Simulation summary

[WC] Ba2AuP (No. 160) (remark: without LO-TO splitting): ω_max(Γ) = 213 1/cm
[MACE-MPA-0 (machine-learned potential)] SrAu2GaAl (No. 119) (remark: without LO-TO splitting): ω_max(Γ) = 229 1/cm
[SevenNet-l3i5+D3(BJ) (machine-learned potential)] ZnGa2GeO6 (No. 146) (remark: without LO-TO splitting): ω_max(Γ) = 663 1/cm
[DFT (PBEsol)] KCaSbBr2Cl4 (No. 5) (remark: without LO-TO splitting): ω_max(Γ) = 247 1/cm
[DFT (LDA)] anti-CdCl2-type Cs2O (No. 166), +3% biaxial strain in the (0001) plane, other dimensions held (remark: without LO-TO splitting): ω_max(Γ) = 303 1/cm
[r2SCAN+D3(BJ)] C6H2Cl2O4 (No. 14), at 3 GPa (remark: without LO-TO splitting): ω_max(Γ) = 3170 1/cm
[r2SCAN+rVV10] MnC18N5H16O4 (P-1), +4.5% uniaxial strain along [001], other dimensions held (remark: without LO-TO splitting): ω_max(Γ) = 3189 1/cm
[hybrid DFT (HSE06)] Y3Ru2Al (No. 123) (remark: without LO-TO splitting): ω_max(Γ) = 247 1/cm
[AM05] wurtzite CdO (P63mc) (remark: without LO-TO splitting): ω_max(Γ) = 432 1/cm [lab value: CdO (rocksalt, Fm-3m): highest zone-centre phonon 262 cm⁻¹ (infrared measurements)]
[DFT (r2SCAN)] Nb6Pt7 (No. 166) (remark: without LO-TO splitting): ω_max(Γ) = 269 1/cm
[PET-OMat-S (machine-learned potential)] Ca4NiCo3 (Pmm2) (remark: without LO-TO splitting): ω_max(Γ) = 337 1/cm
[vdW-DF2] LaH2Br (No. 166) (remark: without LO-TO splitting): ω_max(Γ) = 1048 1/cm